First-principles data

vanadium tin platinum selenide (VSnPtSe₆) [P3m1, #156]
functional: LDA
net spin moment: 0.1 μB per atom

hexagonal WSi2 [P6222], -1.5% biaxial strain in the (0001) plane
functional: MACE-MPA-0+D3(BJ) (machine-learned potential)
lowest zone-center optical phonon frequency (negative if imaginary): 133.2 1/cm

Zn₄CdS₄Te [R3m, #160]
functional: PBE
a: 4.019 angstrom
c: 49.56 angstrom
crystallographic density Dx: 4.525 g/cm3
mean distance to the closest neighbouring atom: 2.407 angstrom

Ge₂Sb₂Te₅ [Cm, #8]
functional: r2SCAN
a: 13.57 angstrom
length of lattice vector b: 6.065 angstrom
c: 9.589 angstrom
crystallographic density Dx: 5.949 g/cm3
mean distance to the closest neighbouring atom: 2.815 angstrom
conventional-cell β: 133.4 °
measured: Ge2Sb2Te5 (trigonal, P-3m1): density = 6.35 g/cm³ (single crystal, X-ray density)

GeSb2Te4 [I-4m2]
functional: PBE
remark: doubtful: it includes the strain energy of another functional's geometry
relative energy vs. the R3̄m polymorph: 9.44 meV atom⁻¹

intermetallic MnFePtNi₉ [P4mm, #99], (110)-plane biaxial strain: -1%
functional: PBE
volume per atom: 11 Å³ per atom

yttrium indium aluminum nitride (Y₆InAlN₈) [P4̄2m, #111]
functional: PET-OMAD-S (machine-learned potential)
remark: without LO-TO splitting
highest-frequency Γ mode without LO–TO splitting: 603 1/cm

tungsten sulfide (WS₃) [P2₁/c, #14]
functional: PBE
volume per atom: 28 Å³ per atom

zirconium tantalum niobium nitride (ZrTaNbN₃) [C2/c, #15], uniaxial strain ∥ [001]: +1%, transverse dimensions constant
functional: PBE
electronic DOS in a window of about ±0.4 eV centered on the Fermi energy: 0.351 states/eV per atom
E_strained − E_unstrained: 1.611 meV atom⁻¹
applied uniaxial stress (σ > 0 for tension): 4.665 GPa

Pt₂Se₃S, 2D form
functional: r2SCAN
IP: 6.1 eV

Sb [P63/mmc]
functional: SevenNet-0 (machine-learned potential)
volume per atom: 28 Å³ per atom
measured: volume = 25.11 Å³/atom (diffraction)

yttrium aluminum nitride (YAlN₂) [P3m1, #156]
functional: MACE-MPA-0 (machine-learned potential)
lowest zone-center optical phonon frequency (negative if imaginary): 45.74 1/cm

In₃AsSb₂ [I4̄m2, #119]
functional: PBEsol
volume per atom: 32 Å³ per atom

B₂NP [R3m, #160], uniaxial strain ∥ [0001]: +2.4%, transverse dimensions constant
functional: PBEsol
lowest zone-center optical phonon frequency (negative if imaginary): 295.6 1/cm

lanthanum cobalt silicide (LaCo₉Si₄) [I4/mcm, #140]
functional: PBE
formation enthalpy: -0.5 eV per atom

indium gallium aluminum arsenide (InGa₄AlAs₆) [R3, #146]
functional: PET-OMat-S+D3(BJ) (machine-learned potential)
formation enthalpy: -0.3 eV per atom

SnGe₂SeTe₂ [P3m1, #156]
functional: LDA
remark: doubtful: it includes the strain energy of another functional's geometry
formation enthalpy: -0.2 eV per atom

NiFe [Pm-3m]
functional: PBE
electronic DOS in a window of about ±0.2 eV centered on the Fermi energy: 1.532 states/eV per atom
spin polarisation in the vicinity of the Fermi level: -81.69 %
largest atomic spin magnetic moment: 2.743 Bohr magnetons
measured: NiFe (alloy, Fm-3m): ordered moment = 2.6 μB (for Fe, neutron diffuse scattering)

scandium gallium oxide (ScGaO₃) [Pm3̄m, #221]
functional: MACE-MPA-0+D3(BJ) (machine-learned potential)
modulus of rigidity (Hill average): 72.04 GPa
modulus of elasticity (Hill average): 192.9 GPa
elastic stiffness coefficient c11: 334.4 GPa
elastic stiffness coefficient c12: 132.4 GPa
elastic stiffness coefficient c44: 57.30 GPa
VRH Poisson's ratio: 0.339

intermetallic Mn₃Cu₃ZnAl₅ [P4mm, #99], -0.8% [100] uniaxial strain
functional: PBEsol
net spin moment: 0.5 μB per atom

intermetallic PtCoNi₆ [P4/mmm, #123]
functional: PBE
remark: doubtful: it includes the strain energy of another functional's geometry
formation enthalpy: 0.0 eV per atom

PbVH8 [Amm2]
functional: PBEsol
remark: not the ground state
formation enthalpy: 0.3 eV per atom

potassium nickel vanadium oxide (K₃NiVO₄) [Cmcm, #63]
functional: PBE+U
largest atomic spin magnetic moment: 0.000 Bohr magnetons

GaInPSb [P222₁, #17]
functional: MACE-MPA-0 (machine-learned potential)
lowest zone-center optical phonon frequency (negative if imaginary): 48.89 1/cm

intermetallic SnAl₇ [P4/mmm, #123]
functional: WC
calculated band gap: 0.0 eV

LuCsS₂O₈ [C2/m, #12], +1.5% (100) biaxial strain, out-of-plane dimension fixed
functional: PBE
remark: doubtful
directionally averaged hole effective mass (harmonic mean): 4.029 m₀

gallium aluminum arsenide (Ga₃AlAs₄) [P3m1, #156]
functional: r2SCAN
a: 3.999 angstrom
c: 13.18 angstrom
crystallographic density Dx: 4.877 g/cm3
mean distance to the closest neighbouring atom: 2.453 angstrom

Mn₂Rh₂SbBi₃ [Pm, #6]
functional: PBE
electronic DOS in a window of about ±0.4 eV centered on the Fermi energy: 0.527 states/eV per atom
largest atomic spin magnetic moment: 3.697 Bohr magnetons

NbSSe, sheet, +1% biaxial strain in its plane
functional: PET-OMat-S (machine-learned potential)
E_strained − E_unstrained: 2.498 meV atom⁻¹
average in-plane stress (tensile positive): 1.123 N/m

indium gallium arsenide (InGaAs₂) [P4̄m2, #115], at the lattice parameters of InGaP₂
functional: r2SCAN
directionally averaged hole effective mass (harmonic mean): 0.132 m₀

tin silicide (Sn₃Si) [P4̄m2, #115], +1.6% [110] uniaxial strain
functional: MS2
volume per atom: 31 Å³ per atom

Sr2InPO6 [P4/mmm]
functional: MACE-MPA-0 (machine-learned potential)
modulus of rigidity (Hill average): 76.34 GPa
modulus of elasticity (Hill average): 189.0 GPa
elastic stiffness coefficient c11: 235.2 GPa
elastic stiffness coefficient c12: 77.68 GPa
elastic stiffness coefficient c13: 59.25 GPa
elastic stiffness coefficient c33: 221.6 GPa